We ran DFT (PBEsol) on IrScLiGe in #216 and found that its energy of formation is -0.71 eV per atom.
When SnRhNa in #62 is calculated with DFT (PBEsol), the energy of formation is -0.29 eV per atom.
When SnPdNa in #62 is calculated with a learned potential, Reuss's bound at 300 K, on a structure that the potential relaxed and DFT didn't, the Reuss bulk modulus at 300 K by a learned potential is 58.4 GPa.
When Bi2SnPb in #166 is calculated with DFT (r2SCAN), the net moment is 0.00 μB per atom.
When AuTe2Cl in #63 (temperature: 300, doping: 20) is calculated with scattering in proportion to the density of states in r2SCAN with spin-orbit coupling, the Seebeck coefficient with 10²⁰ electrons per cm³ at 300 K, with scattering in proportion to the density of states is 34 μV/K and the Seebeck coefficient with 10²⁰ holes per cm³ at 300 K, with scattering in proportion to the density of states is 57 μV/K.
We ran DFT (r2SCAN) on Ba7Mg26P7 in P4/mmm (remark: the magnetic order is undecided) and found that its net moment is 0.07 μB per atom.
When PdZrSe2S2 in P-3m1 is calculated with r2SCAN+rVV10, the net moment is 0.00 μB per atom.
We ran DFT (r2SCAN) on LiRb2PO4 in #216 and found that its density is 3.73 g/cm³, its energy above competing phases is 42 meV/atom and its cohesive energy is 4.64 eV/atom.
Measurements on GeTe (R3m) find a hole mass of 0.3 m_e (2e+20 carriers per cm³, density-of-states). When α-germanium telluride in #160 is calculated with r2SCAN+rVV10, the hole mass in the heaviest direction is 0.21 mₑ, the holes' distance to the next band at their edge is 1.61 eV, the electrons' least distance to the next band, among the states near their edge is 0.23 eV, the holes' least distance to the next band, among the states near their edge is 1.48 eV and the mean mass of the heavier carrier is 0.17 mₑ.
When CuKTe (P63/mmc) is measured, the volume is 28.57 Å³/atom (diffraction). When CuKTe in #194 is calculated with DFT (r2SCAN), the volume is 28.6 Å³ per atom.
When Ba3Tl4S5 in #164 is calculated with hybrid DFT (HSE06), the calculated band gap is 1.49 eV.
When AuAg3Ca3P2 in #189 is calculated with DFT (r2SCAN), the net moment is 0.06 μB per atom.